DFT results

fluorite-type SrCl2 (space group Fm-3m)
functional: GW (G0W0 from PBE)
calculated band gap: 7.5 eV
observed: band gap 7.5 eV (Cl K and L2)

Ta10Ge5Si (space group Fmm2), -1.2% equibiaxial strain in (001)
functional: DFT (PBEsol)
longest distance from Ge to its first shell of neighbours: 2.948 Å
strain normal to the (001) plane: 0.931 %

Mn2BiCl (space group P3m1)
functional: PBEsol+U
net magnetic moment: 0.0 μB/atom

InGaP2 (space group P3m1)
functional: DFT (PBE)
volume: 24 Å³/atom

Sc2Ge2Te5 (space group P-3m1), +2.4% equibiaxial strain in (0001)
functional: rev-vdW-DF2
lattice constant a: 4.269 Å
lattice constant c: 16.77 Å
density: 5.479 g/cm³
mean distance to the nearest neighbour: 2.940 Å
shortest distance from Sc to its first shell of neighbours: 2.861 Å
longest distance from Sc to its first shell of neighbours: 3.092 Å

Ba2SrTi3O9 (space group Cmmm), uniaxial [100] strain of -2.4%
functional: rigid-ion Morse (force field)
volume: 12 Å³/atom

PtNiGe (space group I-4m2)
functional: r2SCAN+rVV10
density of states within about 0.2 eV of the Fermi level: 0.298 states/eV per atom
mean Fermi velocity: 8.872 10⁵ m/s

KCuO (space group F-43m)
functional: PW91
remark: without LO-TO splitting
highest zone-center phonon frequency: 273 cm-1

CuSn5O6 (space group P4mm)
functional: rev-vdW-DF2
volume: 17 Å³/atom

A-type Lu2O3 (space group P-3m1)
functional: PBE+D3(BJ)
calculated smallest direct gap: 4.122 eV
observed: Lu2O3 (Ia-3): band gap 5.79 eV (optical spectra)

Sn2Ge3Si3 (space group P3m1)
functional: SevenNet-l3i5 (machine-learned potential)
remark: without LO-TO splitting
highest zone-center phonon frequency: 391 cm-1

Cu3Au-type PdCu3
functional: revPBE
calculated band gap: 0.0 eV
observed: PdCu3 (Fm-3m): band gap 0 eV (a metal, no gap)

HgZnTe2 (space group P63mc)
functional: DFT (PBE)
volume: 33 Å³/atom

CaPbF4 (space group R-3m), +1% biaxial strain in the (0001) plane
functional: WC
volume: 15 Å³/atom

Ga3B2N5 (space group I-4m2), applied [001]–[110] shear of +1.5%
functional: DFT (r2SCAN)
hole mass (harmonic mean over directions): 0.516 m_e
energy relative to the unstrained cell: 1.189 meV/atom
shear stress: 2.798 GPa

high-temperature hexagonal CsCuCl3 (space group P63/mmc)
functional: DFT (LDA)
remark: doubtful: the smearing may have much effect on the result
density of states within about 0.2 eV of the Fermi level: 0.897 states/eV per atom
spin polarisation near the Fermi level: -85.29 %
largest spin moment on one atom: 0.488 μB
observed: CsCuCl3 (P6122): ordered moment 0.58 μB (for Cu, at 4.2 K, by neutron diffraction, on a single crystal)

Ga3AlO6 (space group R3), +1.5% uniaxial strain along [0001]
functional: DFT (PBEsol)
remark: without LO-TO splitting
highest zone-center phonon frequency: 678 cm-1

Mg3CdZn2S6 (space group Pm)
functional: DFT (PBE)
calculated band gap: 2.1 eV

HfZr3Se8 (space group R-3m)
functional: DFT (PBEsol)
volume: 21 Å³/atom

FeCoPtNi (space group Pm), uniaxial [100] strain of -0.75%
functional: DFT (PBEsol)
net magnetic moment: 1.3 μB/atom
observed: unstrained Fe0.25Co0.25Ni0.25Pt0.25 (alloy, Fm-3m): saturation moment per atom 1.464 μB (magnetization isotherm at 50 K)

La2Pt3Pd3 (space group P-4m2)
functional: PET-OMAD-S (machine-learned potential)
shear modulus (Hill average): 91.05 GPa
Young's modulus (Hill average): 224.3 GPa
elastic constant C11: 205.6 GPa
elastic constant C12: 106.5 GPa
elastic constant C13: 105.3 GPa
elastic constant C33: 208.9 GPa

Hg2TeS (space group Fmmm)
functional: hybrid DFT (HSE06)
calculated band gap: 0.0 eV

HfZrVSe6, 2D form, ε_biax = +1% in plane
functional: PW91
remark: doubtful
work function: 5.5 eV

Sc3InN4 (space group C2/m), external pressure of 1.5 GPa
functional: DFT (PBE)
static dielectric constant: 48